Within DFT-r2SCAN, a Ga_Cd center (site 3 of 6) in ZnCd6STe6 (space group No. 1) (substitution level 1/12) is found to have a lattice parameter along the a axis of 4.520 angstrom, a b-axis length of 7.833 angstrom, a c lattice constant of 13.54 angstrom, an average distance from the dopant site to its 4 nearest neighbors of 2.765 angstrom and a lattice volume change on a per-atom basis of 0.008 %. Ga2Pd6Sc (space group No. 12) was studied in DFT-r2SCAN, where its lattice parameter along the a axis equals 9.136 angstrom, its b-axis length equals 4.540 angstrom, its c lattice constant equals 7.921 angstrom, its crystallographic density D_x equals 9.915 g/cm^3, its average nearest-neighbor distance equals 2.546 angstrom and its conventional unit-cell parameter β equals 123.0 degrees. Y2FrF7 (space group No. 65) was studied in DFT-HSE06, where its lattice parameter along the a axis equals 7.018 angstrom, its b-axis length equals 11.73 angstrom and its c lattice constant equals 4.407 angstrom. Within DFT-r2SCAN, an I_Se center (site 4 of 4) in Sn2Pb5Se7 (space group No. 12) (substitution level 1/14) is found to have a lattice parameter along the a axis of 7.595 angstrom, a c lattice constant of 4.404 angstrom, an average distance from the dopant site to its 6 nearest neighbors of 3.342 angstrom and a lattice volume change on a per-atom basis of 3.126 %. Within DFT-r2SCAN, a Zn_In center in 2H-InAs (substitution level 1/24) is found to have a lattice parameter along the a axis of 4.292 angstrom, a c lattice constant of 7.062 angstrom, an average distance from the dopant site to its 4 nearest neighbors of 2.482 angstrom and a lattice volume change on a per-atom basis of -1.072 %. AuPtNb (space group No. 63) was studied in DFT-r2SCAN, where its lattice parameter along the a axis equals 2.818 angstrom, its b-axis length equals 15.04 angstrom, its c lattice constant equals 4.666 angstrom, its crystallographic density D_x equals 16.28 g/cm^3, its average nearest-neighbor distance equals 2.789 angstrom and its minimum atomic pair distance r_min equals 2.774 angstrom. Within DFT-r2SCAN, Bi2NbCaO8 (space group No. 65) is found to have a lattice parameter along the a axis of 6.919 angstrom, a b-axis length of 7.103 angstrom, a c lattice constant of 6.763 angstrom, a crystallographic density D_x of 6.783 g/cm^3, an average nearest-neighbor distance of 2.067 angstrom and a minimum atomic pair distance r_min of 1.963 angstrom. Within DFT-r2SCAN, a Ge_C center (site 5 of 8) in Zr3Si5C8 (space group No. 156) (substitution level 1/24) is found to have a lattice parameter along the a axis of 3.280 angstrom, a c lattice constant of 22.09 angstrom, an average distance from the dopant site to its 3 nearest neighbors of 2.375 angstrom and a lattice volume change on a per-atom basis of 2.608 %. Within DFT-r2SCAN, a W_Zn center in spinel Ga2ZnO4 (space group No. 227) (substitution level 1/4) is found to have a lattice parameter along the a axis of 8.428 angstrom, an average distance from the dopant site to its 4 nearest neighbors of 2.040 angstrom and a lattice volume change on a per-atom basis of 3.611 %. Within DFT-HSE06, CuLiSrO2 (space group No. 115) is found to have a lattice parameter along the a axis of 5.382 angstrom, a c lattice constant of 9.868 angstrom, a crystallographic density D_x of 4.417 g/cm^3, an average nearest-neighbor distance of 1.949 angstrom and an average distance d_avg from Cu to the 2 nearest atoms of 1.843 angstrom. Within DFT-r2SCAN, SrHOI (space group No. 186) is found to have a lattice parameter along the a axis of 4.277 angstrom and a c lattice constant of 11.51 angstrom. Within DFT-r2SCAN, Fe3Mg2P (space group No. 166) (remark: not the ground state) is found to have a lattice parameter along the a axis of 4.959 angstrom and a c lattice constant of 11.36 angstrom. Within HSE06+D3, RhTeBr (space group No. 11) is found to have a lattice parameter along the a axis of 3.757 angstrom, a b-axis length of 5.236 angstrom, a c lattice constant of 7.429 angstrom, a crystallographic density D_x of 7.094 g/cm^3, an average nearest-neighbor distance of 2.549 angstrom and a conventional unit-cell parameter β of 96.11 degrees. Ru6CaP4 (space group No. 187) was studied in DFT-r2SCAN, where its lattice parameter along the a axis equals 6.949 angstrom and its c lattice constant equals 3.661 angstrom. Within DFT-r2SCAN, Co2RhHf3 (space group No. 123) is found to have a lattice parameter along the a axis of 3.209 angstrom and a c lattice constant of 9.546 angstrom. Within DFT-r2SCAN, Zn3Sc4Si (space group No. 166) is found to have a lattice parameter along the a axis of 4.677 angstrom and a c lattice constant of 22.97 angstrom. CuAg6Au5 (space group No. 71) was studied in DFT-r2SCAN, where its lattice parameter along the a axis equals 4.012 angstrom, its b-axis length equals 8.329 angstrom and its c lattice constant equals 12.15 angstrom. Within DFT-r2SCAN, a Cd_Fe center in L21 GaCo2Fe (substitution level 1/8) is found to have a lattice parameter along the a axis of 5.713 angstrom, an average distance from the dopant site to its 8 nearest neighbors of 2.550 angstrom and a lattice volume change on a per-atom basis of 2.237 %. Rh substituting for Si in Pt2Si (space group I4/mmm) (1 in 8) was studied in DFT-PBEsol, where its lattice parameter along the a axis equals 4.019 angstrom, its c lattice constant equals 5.746 angstrom, its average distance from the dopant site to its 8 nearest neighbors equals 2.559 angstrom and its lattice volume change on a per-atom basis equals 1.177 %. Within DFT-r2SCAN, Sr2CaIr (space group Pnma) is found to have a lattice parameter along the a axis of 7.901 angstrom, a b-axis length of 9.860 angstrom and a c lattice constant of 6.902 angstrom. Within DFT-r2SCAN, V substituting for Ga in D019 Mn3Ga (space group P63/mmc) (1 in 6) (remark: not the ground state; doubtful) is found to have a lattice parameter along the a axis of 5.509 angstrom, a c lattice constant of 4.452 angstrom, an average distance from the dopant site to its 12 nearest neighbors of 2.730 angstrom and a lattice volume change on a per-atom basis of 1.467 %. Within rVV10, a Pb_Bi center (next to 3 S and 3 Te) in Bi3Sb3S4Te5 (space group No. 1) (substitution level 1/6) is found to have a lattice parameter along the a axis of 4.248 angstrom, a b-axis length of 10.21 angstrom, a c lattice constant of 11.29 angstrom, an average distance from the dopant site to its 6 nearest neighbors of 3.144 angstrom and a lattice volume change on a per-atom basis of -0.272 %. AgAu2Pd4 (space group No. 1) was studied in DFT-r2SCAN, where its lattice parameter along the a axis equals 4.896 angstrom, its b-axis length equals 6.320 angstrom and its c lattice constant equals 7.465 angstrom. Within DFT-r2SCAN, AlTi8 (space group No. 139) is found to have a lattice parameter along the a axis of 8.768 angstrom, a c lattice constant of 3.991 angstrom, a crystallographic density D_x of 4.437 g/cm^3, an average nearest-neighbor distance of 2.870 angstrom and a minimum atomic pair distance r_min of 2.869 angstrom. Pd substituting for Ag in alpha′-Ag3In (space group Pm-3m) (1 in 24) was studied in DFT-r2SCAN, where its lattice parameter along the a axis equals 4.177 angstrom, its average distance from the dopant site to its 12 nearest neighbors equals 2.929 angstrom and its lattice volume change on a per-atom basis equals -0.574 %. perovskite TiLaO3 (space group No. 62) was studied in DFT-r2SCAN, where its lattice parameter along the a axis equals 5.602 angstrom, its b-axis length equals 7.893 angstrom and its c lattice constant equals 5.556 angstrom. Experimentally, it has a = 5.634, b = 5.616, c = 7.915 Å (orthorhombic perovskite, GdFeO3-type, 293 K, Pbnm setting, high-resolution neutron powder diffraction, on the paper's own axes). Within DFT-r2SCAN, a B_C center in TlHf2C MAX phase (substitution level 1/8) is found to have a lattice parameter along the a axis of 3.338 angstrom, a c lattice constant of 14.79 angstrom, an average distance from the dopant site to its 6 nearest neighbors of 2.303 angstrom and a lattice volume change on a per-atom basis of 0.936 %. Within DFT-r2SCAN, Be substituting for Pt in fluorite-type PtSn2 (space group Fm-3m) (1 in 8) is found to have a lattice parameter along the a axis of 6.472 angstrom, an average distance from the dopant site to its 8 nearest neighbors of 2.762 angstrom and a lattice volume change on a per-atom basis of -0.395 %. Within DFT-r2SCAN, V substituting for Ti in Ag3TiF7 (space group R3m) (1 in 4) is found to have a lattice parameter along the a axis of 7.190 angstrom, a c lattice constant of 9.713 angstrom, an average distance from the dopant site to its 7 nearest neighbors of 1.927 angstrom and a lattice volume change on a per-atom basis of -0.296 %. UBa2Na2O2S4 (space group No. 2) was studied in DFT-PBEsol, where its lattice parameter along the a axis equals 6.322 angstrom, its b-axis length equals 6.692 angstrom and its c lattice constant equals 6.739 angstrom. Ni4Ga3Ge (space group R3) was studied in DFT-r2SCAN, where its lattice parameter along the a axis equals 6.558 angstrom and its c lattice constant equals 7.911 angstrom. Within DFT-r2SCAN, cubic CdSe (space group No. 216) is found to have a lattice parameter along the a axis of 6.138 angstrom, a crystallographic density D_x of 5.497 g/cm^3, an average nearest-neighbor distance of 2.658 angstrom and a minimum atomic pair distance r_min of 2.658 angstrom. When CdSe (F-43m) is measured, a = 6.05 Å (β (cubic)) and the density is 5.66 g/cm³ (zinc blende).